Computed values

SrCa3Cd4Br16, sheet by HSE06 => EA 3.7 eV
germanium carbide, isolated sheet by PBE => EA 2.8 eV
(100) Zn2CdS3 surface (Cmc21, orthorhombic), 5.9 Å thin film by PBE => EA 3.8 eV
zinc-blende ZnS (F-43m), (110) surface, 11.6 Å film by r2SCAN => EA 3.4 eV [observed: electron affinity 3.8 eV ((110) face, photoemission ionisation energy minus band gap)]
Ga6TeS2Se3, isolated sheet by PBEsol+D3 (remark: doubtful) => EA 3.9 eV
cobalt(II) chloride (P-3m1, trigonal), isolated sheet, 1L by HSEsol => EA 4.2 eV
(001) ordered Mg0.8Zn0.2O surface (Immm, orthorhombic), 22.4 Å thin film by RPBE => EA 2.1 eV
(110) zinc-blende indium phosphide surface (F-43m, cubic), 12.6 Å thin film by HSE06@PBE => EA 4.0 eV [observed: electron affinity 4.38 eV (single crystal, (110) face, photoelectric threshold minus gap)]
In3AsSb2 (P3m1), (11-20) surface, 9.0 Å film by PBEsol => EA 4.0 eV
(10-10) w-aluminum nitride surface, 10.8 Å thin film by PBEsol => EA 3.1 eV [observed: AlN (wurtzite, P63mc): electron affinity 1.9 eV (298 K)]
CdI2-type hafnium disulfide, isolated sheet, 1L by LDA => EA 5.4 eV
PbSnTe2 (P4/mmm), (110) surface, 12.7 Å film by HSE06 => EA 3.4 eV
(100) PbSbO2Br surface (I4mm, tetragonal), 7.9 Å thin film by RPBE => EA 3.5 eV
(100) CaHfO2Te surface (I4mm, tetragonal), 3.8 Å thin film by HSEsol => EA 2.4 eV
(010) Y2Sc3N5 surface (Immm, orthorhombic), 9.4 Å thin film by PBE => EA 3.1 eV
germanium disulfide (P42/nmc, tetragonal), isolated sheet, 3-layer slab by PBE+D3(BJ) => EA 4.4 eV